HISS run on CaPdRuSi2 in I-4m2 finished: elastic stiffness constant C33 = 206.8 GPa, elastic stiffness constant C44 = 80.79 GPa, isotropic Poisson ratio (VRH) = 0.227, aggregate compressional wave velocity VP = 6.453 km/s, isotropic aggregate VS = 3.835 km/s, θD^el = 495.2 K
DFT-PBEsol run on tetragonal Bi4 Hg1 Si2 Zn1 in I-4 finished: elastic stiffness constant C33 = 57.09 GPa, elastic stiffness constant C44 = 22.65 GPa, isotropic Poisson ratio (VRH) = 0.329, aggregate compressional wave velocity VP = 2.964 km/s, isotropic aggregate VS = 1.498 km/s, θD^el = 157.9 K
DFT-PBEsol run on CaSnTe2 in P4/mmm finished: elastic stiffness constant C33 = 115.2 GPa, elastic stiffness constant C44 = 12.74 GPa, isotropic Poisson ratio (VRH) = 0.265, aggregate compressional wave velocity VP = 3.749 km/s, isotropic aggregate VS = 2.121 km/s, θD^el = 222.9 K
DFT-PBEsol run on rhombohedral Al3 Ni1 Ta2 in R-3m finished: elastic stiffness constant C33 = 371.0 GPa, elastic stiffness constant C44 = 125.9 GPa, isotropic Poisson ratio (VRH) = 0.216, aggregate compressional wave velocity VP = 6.037 km/s, isotropic aggregate VS = 3.632 km/s, θD^el = 490.7 K
DFT-PBEsol run on Y2IrIn in P4/mmm finished: elastic stiffness constant C33 = 81.76 GPa, elastic stiffness constant C44 = 50.92 GPa, Drude ħω_p (rms average over x, y and z) = 4.297 eV, in-plane Drude plasma frequency = 4.734 eV, ωp ∥ c = 3.251 eV, direction-averaged resistivity scaling figure of merit (ρ0λ) = 15.83 10⁻¹⁶ Ω m²
DFT-PBEsol run on tetragonal Be2 Na1 P2 Rb1 in P4mm finished: elastic stiffness constant C33 = 23.83 GPa, elastic stiffness constant C44 = 8.84 GPa, isotropic Poisson ratio (VRH) = 0.231, aggregate compressional wave velocity VP = 4.406 km/s, isotropic aggregate VS = 2.605 km/s, θD^el = 319.6 K
DFT-PBEsol run on Nb4VMo in P-3m1 finished: elastic stiffness constant C33 = 215.2 GPa, elastic stiffness constant C44 = 55.09 GPa, Drude ħω_p (rms average over x, y and z) = 6.956 eV, in-plane Drude plasma frequency = 6.905 eV, ωp ∥ c = 7.057 eV, direction-averaged resistivity scaling figure of merit (ρ0λ) = 5.556 10⁻¹⁶ Ω m²
DFT-PBEsol run on tetragonal Ag1 B1 Ge1 O4 in I-4 finished: elastic stiffness constant C33 = 119.4 GPa, elastic stiffness constant C44 = 45.26 GPa, isotropic Poisson ratio (VRH) = 0.330, aggregate compressional wave velocity VP = 5.422 km/s, isotropic aggregate VS = 2.732 km/s, θD^el = 403.7 K
DFT-PBEsol run on tetragonal Al5 Ir4 Mo1 in P4/mmm finished: elastic stiffness constant C33 = 327.5 GPa, elastic stiffness constant C44 = 142.9 GPa, isotropic Poisson ratio (VRH) = 0.296, aggregate compressional wave velocity VP = 5.554 km/s, isotropic aggregate VS = 2.989 km/s, θD^el = 415.8 K
DFT-PBEsol run on trigonal N1 Ti6 in P-31m finished: elastic stiffness constant C33 = 249.3 GPa, elastic stiffness constant C44 = 63.17 GPa, isotropic Poisson ratio (VRH) = 0.289, aggregate compressional wave velocity VP = 6.971 km/s, isotropic aggregate VS = 3.796 km/s, θD^el = 511.7 K
DFT-PBEsol run on rhombohedral Mo3 V2 in R-3m finished: elastic stiffness constant C33 = 338.5 GPa, elastic stiffness constant C44 = 120.7 GPa, isotropic Poisson ratio (VRH) = 0.328, aggregate compressional wave velocity VP = 6.466 km/s, isotropic aggregate VS = 3.272 km/s, θD^el = 449.8 K
DFT-r2SCAN run on trigonal Mg2 Se1 Te1 in P3m1 finished: elastic stiffness constant C33 = 69.03 GPa, elastic stiffness constant C44 = 13.51 GPa, isotropic Poisson ratio (VRH) = 0.340, aggregate compressional wave velocity VP = 4.209 km/s, isotropic aggregate VS = 2.071 km/s, θD^el = 223.3 K
DFT-PBEsol run on α-cristobalite SiO₂ finished: elastic stiffness constant C33 = 45.30 GPa, elastic stiffness constant C44 = 71.07 GPa, isotropic Poisson ratio (VRH) = -0.227, aggregate compressional wave velocity VP = 5.491 km/s, isotropic aggregate VS = 4.227 km/s, θD^el = 546.2 K [experiment: C33 = 42.4 GPa (single crystal, Brillouin scattering), C44 = 67.2 GPa (Brillouin scattering), Poisson's ratio = -0.166 (α-cristobalite, 298 K, isotropic aggregate average from single-crystal elastic constants), Debye temperature = 475 K (cristobalite, low-temperature limit); SiO2 (amorphous): longitudinal speed of sound = 5900 m/s (silica glass), transverse speed of sound = 3764 m/s (293 K)]
vdW-DF2 run on hexagonal C1 Cs1 F1 O3 Sr1 in P-6m2 finished: elastic stiffness constant C33 = 81.66 GPa, elastic stiffness constant C44 = 14.60 GPa, isotropic Poisson ratio (VRH) = 0.308, aggregate compressional wave velocity VP = 4.337 km/s, isotropic aggregate VS = 2.286 km/s, θD^el = 287.0 K
DFT-PBEsol run on tetragonal In2 Pd3 Zn1 in P4/mmm finished: elastic stiffness constant C33 = 173.7 GPa, elastic stiffness constant C44 = 65.25 GPa, Drude ħω_p (rms average over x, y and z) = 6.931 eV, in-plane Drude plasma frequency = 7.157 eV, ωp ∥ c = 6.454 eV, direction-averaged resistivity scaling figure of merit (ρ0λ) = 9.757 10⁻¹⁶ Ω m²
DFT-PBEsol run on tetragonal Pd5 Sb1 Sc1 in P4/mmm finished: elastic stiffness constant C33 = 209.1 GPa, elastic stiffness constant C44 = 82.52 GPa, isotropic Poisson ratio (VRH) = 0.331, aggregate compressional wave velocity VP = 4.897 km/s, isotropic aggregate VS = 2.463 km/s, θD^el = 321.4 K